{"formula": "RuCoPtSi6", "sg": "Imm2", "case": "+0.5% biaxial strain in the (100) plane", "xc": "WC", "average DOS within approximately ±0.2 eV of the Fermi level [states/eV per atom]": 0.380}
{"formula": "Ti₄NbN₅", "sg": "R-3m", "case": "uniaxial [11-20] strain of +1.5%", "xc": "revPBE", "average DOS within approximately ±0.2 eV of the Fermi level [states/eV per atom]": 0.419}
{"formula": "bcc Fe", "sg": "Im-3m", "xc": "r²SCAN", "average DOS within approximately ±0.2 eV of the Fermi level [states/eV per atom]": 0.736, "average band velocity magnitude at EF [10⁵ m/s]": 4.527, "spin polarization P close to the Fermi level [%]": -66.15, "maximum local spin moment [μB]": 2.786, "observed": "ordered moment = 2.175 μB (α, for Fe, 300 K, spin moment)"}
{"formula": "MoReS₂Se₂", "sg": "P3m1", "xc": "GGA-PBEsol", "average DOS within approximately ±0.2 eV of the Fermi level [states/eV per atom]": 0.473}
{"formula": "PbSnCdS₃", "sg": "I4mm", "xc": "RPBE", "average DOS within approximately ±0.2 eV of the Fermi level [states/eV per atom]": 0.036}
{"formula": "MnSn", "sg": "P2₁3", "case": "at the lattice parameters of MnGe", "xc": "rev-vdW-DF2", "average DOS within approximately ±0.2 eV of the Fermi level [states/eV per atom]": 0.875, "spin polarization P close to the Fermi level [%]": 3.24, "maximum local spin moment [μB]": 1.749}
{"formula": "La2Ir2Ga3Sb3", "sg": "Cm", "case": "+1% biaxial strain in the (001) plane", "xc": "rSCAN", "average DOS within approximately ±0.2 eV of the Fermi level [states/eV per atom]": 0.316}
{"formula": "Ti4HfCN4", "sg": "R3m", "case": "-2% uniaxial strain along [11-20]", "xc": "GGA-PBE", "average DOS within approximately ±0.2 eV of the Fermi level [states/eV per atom]": 0.382, "ΔE vs. the undeformed cell [meV per atom]": 5.664, "uniaxial tensile stress (negative in compression) [GPa]": -8.912}
{"formula": "ZnGeN₂", "sg": "P-6m2", "xc": "vdW-DF", "remark": "doubtful", "average DOS within approximately ±0.2 eV of the Fermi level [states/eV per atom]": 0.519}
{"formula": "PVS₂Se₂", "sg": "P3m1", "xc": "PBE+D3(BJ)", "average DOS within approximately ±0.2 eV of the Fermi level [states/eV per atom]": 0.379, "spin polarization P close to the Fermi level [%]": -11.99, "maximum local spin moment [μB]": 0.673}
{"formula": "ScCo₃P₂", "sg": "P6/mmm", "case": "under +1.2% shear between [1-100] and [0001]", "xc": "GGA-PBE", "average DOS within approximately ±0.2 eV of the Fermi level [states/eV per atom]": 0.640, "spin polarization P close to the Fermi level [%]": 13.67, "maximum local spin moment [μB]": 0.052, "ΔE vs. the undeformed cell [meV per atom]": 0.533, "shear stress [GPa]": 1.138}
{"formula": "Ta3NbC4", "sg": "Cmmm", "case": "-3% uniaxial strain along [010]", "xc": "GGA-PBE", "average DOS within approximately ±0.2 eV of the Fermi level [states/eV per atom]": 0.330, "ΔE vs. the undeformed cell [meV per atom]": 24.68, "uniaxial tensile stress (negative in compression) [GPa]": -24.75}
{"formula": "CrAu₄", "sg": "I4/m", "case": "uniaxial [100] strain of -0.5%", "xc": "GGA-PBEsol", "average DOS within approximately ±0.2 eV of the Fermi level [states/eV per atom]": 0.514, "spin polarization P close to the Fermi level [%]": 30.59, "maximum local spin moment [μB]": 3.574, "observed": "unstrained CrAu4 (Au4X structure, I4/m): ordered moment = 3.2 μB (for Cr, literature magnetic measurement)"}
{"formula": "Zr2SiGe", "sg": "Pmn21", "xc": "TPSS", "average DOS within approximately ±0.2 eV of the Fermi level [states/eV per atom]": 0.233}
{"formula": "PdAuSn₈", "sg": "C222", "xc": "r²SCAN", "remark": "doubtful: the k-mesh, or the interpolation on it, may be too coarse", "average DOS within approximately ±0.2 eV of the Fermi level [states/eV per atom]": 0.367}
{"formula": "NbZrO4", "sg": "P-4m2", "xc": "WC", "average DOS within approximately ±0.2 eV of the Fermi level [states/eV per atom]": 0.626}
{"formula": "WC-type NbN", "sg": "P-6m2", "xc": "LAK", "average DOS within approximately ±0.2 eV of the Fermi level [states/eV per atom]": 0.070}
{"formula": "TiVSi₄", "sg": "F222", "xc": "GGA-PBE", "average DOS within approximately ±0.2 eV of the Fermi level [states/eV per atom]": 0.338}
{"formula": "AgAu₄Pd", "sg": "P-6m2", "case": "under 12 GPa pressure", "xc": "GGA-PBEsol", "average DOS within approximately ±0.2 eV of the Fermi level [states/eV per atom]": 0.325}
{"formula": "PtCoOSe", "sg": "R3m", "case": "uniaxial [1-100] strain of +1.5%", "xc": "PW91", "remark": "doubtful", "average DOS within approximately ±0.2 eV of the Fermi level [states/eV per atom]": 0.490}
{"formula": "K₂PbClF₆", "sg": "Fm-3m", "xc": "GGA-PBEsol", "average DOS within approximately ±0.2 eV of the Fermi level [states/eV per atom]": 0.799}
{"formula": "rock-salt ZrN", "sg": "Fm-3m", "xc": "GGA-PBEsol", "average DOS within approximately ±0.2 eV of the Fermi level [states/eV per atom]": 0.329, "average band velocity magnitude at EF [10⁵ m/s]": 10.30, "direction-averaged Drude plasma frequency [eV]": 8.919, "directionally averaged resistivity–mean free path product [10⁻¹⁶ Ω m²]": 6.584, "observed": "ZrN (Fm-3m): plasma energy = 7.66 eV (film, 295 K, Drude-Lorentz fit to published optical spectra)"}
{"formula": "TaVN₂", "sg": "P-6m2", "case": "under biaxial strain of +2.4% in the (10-10) plane, other dimensions fixed", "xc": "WC", "remark": "doubtful", "average DOS within approximately ±0.2 eV of the Fermi level [states/eV per atom]": 0.084}
{"formula": "TaSiC₂", "sg": "P3m1", "xc": "WC", "average DOS within approximately ±0.2 eV of the Fermi level [states/eV per atom]": 0.485, "average band velocity magnitude at EF [10⁵ m/s]": 3.364}